First-principles data

crystal  symmetry  expt.  method  result
Mo6Fe7  R-3m  -  DFT-PBE  largest atomic magnetic moment 1.71 μ_B; saturation magnetisation μ_0M_s 0.15 T; absolute value of the spin polarization at EF 3 %; E(lowest non-FM order) − E(FM) -10 meV per magnetic atom
PdSc2O2S2  No. 12  -  G₀W₀@r²SCAN  minimum direct G0W0 band gap (r2SCAN starting point) 2.02 eV; lowest direct bandgap relative to the fundamental bandgap (one-shot GW from r2SCAN) 0.21 eV
EuPdSi  No. 109  -  DFT-r2SCAN  volume per atom 22 Å^3/atom
ordered Ga0.6Al0.4As  No. 5  -  DFT-r2SCAN  heat of formation -0.5 eV per atom
MgBe2S4  No. 58  -  DFT-r2SCAN  crystallographic density Dx 2.45 g/cm^3; energy relative to the most stable decomposition products 48 meV per atom; cohesive energy Ec 4.15 eV per atom
Bi2Sb4Te6Se3  No. 164  -  r²SCAN+D4  net spin moment 0.0 μ_B/atom
Lu2Co3Si5  No. 15  -  DFT-r2SCAN  heat of formation -0.7 eV per atom
Zr2Tc3Si  No. 194  -  DFT-r2SCAN  heat of formation -0.6 eV per atom
BaSc2O4  No. 15  -  DFT-r2SCAN  crystallographic density Dx 4.94 g/cm^3; energy relative to the most stable decomposition products -1 meV per atom; cohesive energy Ec 6.67 eV per atom
TlAl2AsO6  No. 149  -  DFT-r2SCAN  net spin moment 0.0 μ_B/atom
RbLi2Br3  Cmc21  -  r²SCAN+rVV10  crystallographic density Dx 3.09 g/cm^3; energy relative to the most stable decomposition products 31 meV per atom; cohesive energy Ec 3.21 eV per atom
LuAlSe3  Cmc21  -  DFT-HSE06  calculated Eg (direct) 2.79 eV
LaIrSiP  No. 129  -  DFT-r2SCAN  crystallographic density Dx 7.95 g/cm^3; energy relative to the most stable decomposition products 455 meV per atom; cohesive energy Ec 5.60 eV per atom; DOS(EF) 0.51 per eV per atom
Ba2Sr2Bi2O9  No. 164  -  r²SCANh  volume per atom 16 Å^3/atom
SrGeRuO5  No. 15  -  DFT-r2SCAN  heat of formation -2.0 eV per atom
K3Ni2O4  No. 63  -  DFT-PBE  net spin moment 0.1 μ_B/atom
BaRu2O5F2  No. 5  -  a study of an altermagnet's splitting in HSE06 (with r²SCAN's k-mesh correction)  average altermagnetic splitting ⟨ΔE⟩ from HSE06 0.097 eV
UO2(OH)2·H2O  No. 30  -  r²SCAN+D4  net spin moment 0.0 μ_B/atom
LiAg2TaTe4  I222  -  r²SCAN+rVV10  net spin moment 0.0 μ_B/atom
ReAlSi  No. 43  -  DFT-PBE  crystallographic density Dx 9.75 g/cm^3; energy relative to the most stable decomposition products 68 meV per atom; cohesive energy Ec 5.67 eV per atom
Mn2ScO5(OH)  No. 8  -  r²SCAN+rVV10  largest atomic magnetic moment 2.39 μ_B; saturation magnetisation μ_0M_s 0.00 T; E(lowest non-FM order) − E(FM) -21 meV per magnetic atom
Na2LaSbSe4  No. 10  -  r²SCAN+rVV10  volume per atom 27 Å^3/atom
ordered Na2.5Li0.5Sb  No. 115  -  DFT-r2SCAN  crystallographic density Dx 3.09 g/cm^3; energy relative to the most stable decomposition products 34 meV per atom; cohesive energy Ec 2.08 eV per atom
Cs2WO4  No. 164  -  DFT-r2SCAN  volume per atom 24 Å^3/atom
AgNiCl3  No. 161  -  DFT-r2SCAN  largest atomic magnetic moment 1.55 μ_B; saturation magnetisation μ_0M_s 0.00 T; E(lowest non-FM order) − E(FM) -109 meV per magnetic atom
Pb4SiO4Br4  No. 14  volume 23.57 Å³/atom (diffraction)  r²SCAN+rVV10  volume per atom 23 Å^3/atom
Os3Ir2Cu  P-6m2  -  DFT-r2SCAN  volume per atom 14 Å^3/atom
alpha-Li3BN2  -  -  r²SCANh  net spin moment 0.0 μ_B/atom
YFe4N4  I4/m  -  DFT-r2SCAN  net spin moment 0.0 μ_B/atom
BaGeF4  No. 39  -  r²SCAN+rVV10  crystallographic density Dx 4.90 g/cm^3; cohesive energy Ec 4.93 eV per atom
CuAuS4  No. 11  -  r²SCAN+rVV10  crystallographic density Dx 5.62 g/cm^3; energy relative to the most stable decomposition products 88 meV per atom; cohesive energy Ec 3.42 eV per atom
NaMgPtSi  No. 186  -  DFT-r2SCAN  heat of formation -0.5 eV per atom